Calculated properties

Compound  Space group  Case  Theory  Volume [Å³ per atom]  observed
wolframite-type indium orthovanadate  -  -  r2SCAN meta-GGA  11  InVO4 (Cmcm): volume = 13.53 Å³/atom (diffraction)
C15 HfZn2  Fd-3m  -  r2SCAN meta-GGA  16  volume = 16.34 Å³/atom (diffraction)
monoclinic Na2ScRhSi4O12  P2/c  -  r2SCAN meta-GGA  11  -
rhombohedral KNb3Mo2O14  R-3m  -  HSE06 hybrid DFT  17  -
rhombohedral Ba3Ta2O8  R-3m  -  HSE06 hybrid DFT  18  -
orthorhombic Ca3MgTe4  Cmmm  -  r2SCAN meta-GGA  31  -
hexagonal MnCuGe  P-62m  -  r2SCAN meta-GGA  15  -
orthorhombic K2In(HF2)Se2  C2221  -  r²SCAN+rVV10  21  -
Tl2CdTiTe4  I-42m  -  r²SCAN+rVV10  32  -
monoclinic KCuTeO5  P21/m  -  r²SCAN+rVV10  15  -
Hg2InGa2AlS8  C2/m  -  HSE06+D3  20  -
spinel MgRh2O4  Fd-3m  no spin  r2SCAN meta-GGA  11  MgRh2O4 (Fd-3m): volume = 11.08 Å³/atom (diffraction)
rhombohedral La7Mn7TaO24  R3  -  HSE06 hybrid DFT  12  -
trigonal Mg63Zn8GeN48  P3  -  r2SCAN meta-GGA  12  -
AgCd30CmTe24S8  Cm  -  r²SCAN+rVV10  32  -
ThTe2  P-62m  -  r²SCAN+rVV10  31  -
scheelite hafnium germanate  -  -  HSEsol  10  volume = 10.34 Å³/atom (diffraction)
NiAs-type titanium monoarsenide  P63/mmc  -  r²SCAN+rVV10  17  -
orthorhombic BaCu2GeSe2S2  Ama2  -  r2SCAN meta-GGA  24  -
monoclinic barium iridium trioxide  C2/m  -  r2SCAN meta-GGA  14  BaIrO3 (Pm-3m): volume = 13.79 Å³/atom (diffraction)
Ni2Al2Si  P-3m1  -  r2SCAN meta-GGA  13  -
triclinic CuC12As4N12F31  P1  -  HSE06+D3  14  -
rhombohedral Zn3BeS4  R3m  -  HSE06 hybrid DFT  19  -
hexagonal Sc3ON2  P63/mmc  -  r2SCAN meta-GGA  11  -
orthorhombic In2Si2O5  Iba2  spin polarisation off  r2SCAN meta-GGA  17  -
monoclinic Lu12BiTa3O28  P2  -  r²SCANh  13  -
rhombohedral Ca2Mg2As2Se  R-3m  -  r2SCAN meta-GGA  24  -
orthorhombic Ba8SnO6  Amm2  -  r2SCAN meta-GGA  27  -
La3NBr3  I4132  -  r²SCAN+rVV10  26  -
trigonal Ca4Mg49Al6  P321  -  r2SCAN meta-GGA  23  -
KLa2GaSe5  I4/mcm  -  HSE06 hybrid DFT  28  -
tetragonal SrSiP2  P41212  -  r2SCAN meta-GGA  23  -